First-principles data

HfCuTlS₃ (Cmcm) by DFT (r2SCAN) → volumetric mass density 7.02 g/cc, energy relative to the most stable decomposition products -66 meV per atom, cohesion energy 4.71 eV/atom
CsAl(SeO4)2 (P-3) by DFT (r2SCAN) → a-axis lattice thermal conductivity at 300 K (r2SCAN, phonon BTE) 2.71 W/(m K), lattice contribution to the thermal conductivity along b at 300 K (Boltzmann transport, r2SCAN meta-GGA) 2.71 W/(m K), c-axis lattice thermal conductivity at 300 K from the Boltzmann transport equation with r2SCAN 0.95 W/(m K), phonon mean free path at which the normalized cumulative κL reaches 0.5 (BTE with r2SCAN, T = 300 K) 6.4 nm, isotropic average of the lattice thermal conductivity tensor at 300 K without isotopic disorder (phonon Boltzmann equation, r2SCAN meta-GGA) 2.13 W/(m K), relative weight of four-phonon processes in the scattering of heat-conducting phonons at 300 K (r2SCAN Boltzmann transport) 13.0 %
stannite CdCu₂SiTe₄ by DFT (r2SCAN) → calculated minimum direct energy gap 0.75 eV
K2SeS2 (Cmc21) by r2SCAN+rVV10 → volumetric mass density 2.71 g/cc, energy relative to the most stable decomposition products -7 meV per atom, cohesion energy 3.11 eV/atom
CuInAl4S8 (R3m) by r2SCAN with the gap of HSE06, with independent particles → film extinction coefficient at 193 nm 1.50, 193 nm refractive index (RI) of the film 3.11
MgHg3In2 (P-6m2) by DFT (r2SCAN) → volumetric mass density 9.75 g/cc, energy relative to the most stable decomposition products 52 meV per atom, cohesion energy 1.36 eV/atom, DOS at EF 0.36 per eV per atom
Y₂Ge₅ (Pmmn), wavelength: 633, thickness: 10 by DFT (r2SCAN) → smallest principal plasma frequency ħω_p 1.65 eV, second-highest principal plasma energy divided by the highest 0.95, 633 nm reflectivity 62 %, localized surface plasmon resonance quality factor −ε1/ε2 at 633 nm 0.40, lightness in CIE L*a*b* colour space 81, a* (CIE 1976 L*a*b*) 1
In₅Hg₂Te₂(101) slab (Cmce) by r2SCAN+rVV10 → surface energy γ 0.48 J m-2
InAsTe₃ (C2/m) by hybrid DFT (HSE06) → calculated electronic band gap 0.30 eV
Ta₂CaN₄ (Ama2) by DFT (r2SCAN) → r2SCAN Boltzmann-transport lattice thermal conductivity κl along the best-conducting direction at 300 K 16.67 W/(m K)
L10 titanium monoaluminide(101) slab by DFT (r2SCAN) → surface energy γ 1.68 J m-2
CuSrSF (P4/nmm) by hybrid DFT (HSE06) → calculated electronic band gap 2.92 eV; vs lab value: band gap = 3.1 eV
Al₄Sr₁₁BaO₁₆F₄ (P422) by r2SCAN+rVV10 → bulk modulus 104 GPa
GaCo₃Fe₂ (P3̄m1) by DFT (r2SCAN) → a* − b* -2.6
Li2SrBi2 (P4/nmm) by DFT (r2SCAN) → magnetization M 0.00 μ_B/atom
Cd₂HgMgTe₄ (I4̄2m) by hybrid DFT (HSE06) → calculated electronic band gap 1.60 eV
ZnY₂O₄ (Fd3̄m) by r2SCANh → ε∞ 3.70, min. optical phonon freq. (Γ point) 49 cm-1, maximum zone-center phonon frequency with LO-TO splitting 587 cm-1
InSc₂O (Cmcm) by DFT (r2SCAN) → electrical resistivity due to phonon scattering at 300 K in the direction of highest conductivity (r²SCAN plus any spin-orbit coupling correction) 28.24 uOhm cm
IrCaBa₂O₆ (Fm3̄m) by DFT (r2SCAN) → 30.4 nm reflectivity calculated with time-dependent DFT 1.93 %
La2SnS5 (Pbam) by r2SCAN+rVV10 → volumetric mass density 5.14 g/cc, energy relative to the most stable decomposition products -30 meV per atom, cohesion energy 5.24 eV/atom
NiRu3 (P63/mmc) by DFT (r2SCAN) → degree of current spin polarization (negative when minority-spin dominated) 0.00 %, minimum plasma frequency over all directions 5.22 eV, largest principal value of the plasma frequency tensor 5.39 eV, bulk resistivity times mean free path, ρ0λ 7.0 10⁻¹⁶ Ω m², ρλ figure of merit along the optimum axis 6.9 10⁻¹⁶ Ω m², resistivity–mean free path product along the least favorable axis 7.0 10⁻¹⁶ Ω m²
InCu₄Dy (F4̄3m) by DFT (r2SCAN) → energy width of the hyperbolic regime 0.00 eV, CIE 1976 a,b chroma 6, lightness in CIE L*a*b* colour space 87, a* (CIE 1976 L*a*b*) 0.00, b* value 6, planar-surface αs 33 %
Pd₃Rh₃Zr₂(001) slab (Pmmm) by DFT (r2SCAN) → surface energy γ 2.07 J m-2
Cu₂Ba₂O₃ (C2/m) by hybrid DFT (HSE06) → calculated minimum direct energy gap 3.70 eV, volumetric mass density 5.00 g/cc, energy relative to the most stable decomposition products -1 meV per atom
monoclinic gallium sesquioxide, temperature: 300 by DFT (PBEsol) → c-axis lattice thermal conductivity at 300 K (BTE, PBEsol) 15.03 W/(m K); vs lab value: thermal conductivity = 21 W/(m K) (β)
Al2CTe (I-42d) by at 0 K, r2SCAN+rVV10 → max. clamped EO coefficient rij 0.79 pm/V, n³r^S in the optimum orientation 19.1 pm/V, maximum clamped n³r/ε (ε along the applied field) 1.61 pm/V
alpha-zirconium(101̄3) slab by DFT (r2SCAN) → surface energy γ 1.89 J m-2; vs lab value: Zr (α (hcp), P63/mmc): mean surface energy = 1.9 J/m²
Al₄FeMn₃ (P4/mmm), u: 0.5, j: 0.0, double counting: fixed, kelvin: 600, wavelength: 555 by r2SCAN+DMFT at 600 K with U = 0.5 eV, J = 0 eV and a fixed double counting, paramagnetic, from the conductivity under 0.5 eV → DMFT plasma frequency from the optical conductivity below 0.5 eV 6.00 eV
In₃AgSb₂Te₂ (P4̄m2) by Boltzmann equation in r2SCAN+rVV10 (remark: without scattering by electrons) → κL anisotropy (max/min) at 300 K from the r²SCAN phonon BTE 1.58, lowest directional κL at 300 K (r2SCAN, phonon BTE) 1.90 W/(m K), directionally averaged lattice thermal conductivity κL at 300 K from the r2SCAN phonon BTE 2.64 W/(m K)
YInSe3 (R3m) by r2SCAN+rVV10 → magnetization M 0.00 μ_B/atom
SnIrLa(213̄1) slab (P6̄2m) by DFT (r2SCAN) → surface energy γ 1.13 J m-2
Mg₄RbP₃(0001) slab (R3̄m) by r2SCAN+rVV10 → valence band maximum below the vacuum level 1.54 eV